{"compound": "Fe2CoNi", "space_group": "P4/mmm", "system": "Ga substituting for Co, Ga doping level: 12.5%", "method": "PBE", "DOS within ~0.4 eV of EF [states/eV per atom]": 0.945, "spin polarization near EF [%]": -36.51, "net spin magnetisation per cell [Bohr magnetons]": 55.5, "maximum local spin moment [Bohr magnetons]": 2.512}
{"compound": "SnSi4C5", "space_group": "Cm", "system": "neutral C-site vacancy (site 4 of 5), 30-atom supercell", "method": "r2SCAN", "remark": "doubtful", "net spin magnetisation per cell [Bohr magnetons]": 2}
{"compound": "SnGeSb2Te5", "space_group": "Cm", "system": "(010) surface, 6.2 Å film", "method": "HSEsol", "electron affinity [eV]": 3.93}
{"compound": "Bi2TaNb3Ge4Sb2", "space_group": "I4mm", "method": "PET-OMat-S (machine-learned potential)", "bulk modulus [GPa]": 116}
{"compound": "Ca2GeO4", "space_group": "P2_1/c", "system": "N substituting for O (site 2 of 4), 1 out of 16", "method": "PBEsol", "net spin magnetisation per cell [Bohr magnetons]": 1, "maximum local spin moment [Bohr magnetons]": 0.541}
{"compound": "Hf3TiN4", "space_group": "Pm-3m", "system": "neutral N-site vacancy (next to 4 Hf and 2 Ti), 32 atoms per supercell, pure elements as reference", "method": "MACE-MPA-0 (machine-learned potential)", "energy of formation [eV]": 3.08}
{"compound": "Ca4SnPbO8", "space_group": "P2/m", "method": "mBJ", "electron effective mass [m0]": 0.76}
{"compound": "rhombohedral GeTe", "system": "neutral Te-site vacancy, 32-atom supercell, Te-rich conditions", "method": "PBE", "energy of formation [eV]": 2.48}
{"compound": "PdCd3", "space_group": "Pm-3m", "system": "(111) face, t_film = 7.2 Å", "method": "PBEsol", "surface energy σ [J/m2]": 0.77}
{"compound": "Pt2GeSi", "space_group": "Pmc21", "system": "(010) surface, 18.2 Å film", "method": "PBE", "electron work function [eV]": 4.61}
{"compound": "WN", "space_group": "P63mc", "system": "(10-10) surface, 5.1 Å film", "method": "PBE", "surface energy σ [J/m2]": 1.02}
{"compound": "tetragonal HfO2", "system": "(100) face, t_film = 8.9 Å", "method": "PBE0@PBE", "ionization potential [eV]": 6.68}
{"compound": "In3Ga2Sb2As3", "space_group": "Cm", "system": "neutral In-on-Ga antisite defect (next to 1 As and 3 Sb), 30 atoms per supercell, pure elements as reference", "method": "PET-OMat-S (machine-learned potential)", "energy of formation [eV]": 0.21}
{"compound": "rock-salt PbTe", "space_group": "Fm-3m", "system": "Bi substituting for Te, 1 out of 16", "method": "SevenNet-l3i5 (machine-learned potential)", "substitution energy [eV]": 1.02}
{"compound": "Ti2MnCo", "space_group": "P4/mmm", "system": "(110) face, t_film = 4.2 Å", "method": "PBE", "remark": "doubtful", "electron work function [eV]": 4.02}
{"compound": "Si2C3", "space_group": "I-4m2", "method": "GFN1-xTB (tight binding)", "calculated largest gap near EF [eV]": 1.776, "calculated highest occupied to lowest unoccupied eigenvalue gap [eV]": 1.776}
{"compound": "cinnabar-type HgTe", "system": "(10-10) face, t_film = 6.9 Å", "method": "PBE", "average distance from each atom to its closest neighbor [angstrom]": 2.746, "vertical distance between the film's topmost and bottommost nuclei [angstrom]": 4.471, "minimum nearest-neighbour distance [angstrom]": 2.683}
{"compound": "InSe", "space_group": "Pnnm", "system": "(010) face, t_film = 5.6 Å", "method": "LDA", "remark": "doubtful", "electron work function [eV]": 4.89, "measured": "InSe (R3m): work function = 4.5 eV ((001) face, XPS secondary-electron cutoff)"}
{"compound": "IrPtO4", "space_group": "Pmmm", "method": "PBE", "remark": "doubtful", "E_f [eV/atom]": -0.63}
{"compound": "LiLa4CuO8", "space_group": "Cmmm", "system": "neutral F at an interstitial site, 28-atom supercell", "method": "HSEsol", "net spin magnetisation per cell [Bohr magnetons]": 1, "maximum local spin moment [Bohr magnetons]": 0.167}
{"compound": "MgCdZn2O4", "space_group": "Amm2", "system": "(010) face, t_film = 11.8 Å", "method": "PBE", "remark": "doubtful: it includes the strain energy of another functional's geometry", "surface energy σ [J/m2]": 2.17}
{"compound": "PbSnSTe", "space_group": "R3m", "system": "(11-20) face, t_film = 4.3 Å", "method": "PET-OMat-S (machine-learned potential)", "surface energy σ [J/m2]": 0.13}
{"compound": "Cs2O", "space_group": "R-3m", "system": "(11-20) surface, 8.5 Å film", "method": "r2SCAN", "calculated band-gap energy [eV]": 0.87, "measured": "bulk Cs2O (R-3m): band gap = 2.0 eV (approximate)"}
{"compound": "beta-Ge3N4", "space_group": "P63/m", "system": "neutral Ge vacancy, 28-atom cell", "method": "PBE", "remark": "doubtful", "maximum local spin moment [Bohr magnetons]": 0.340}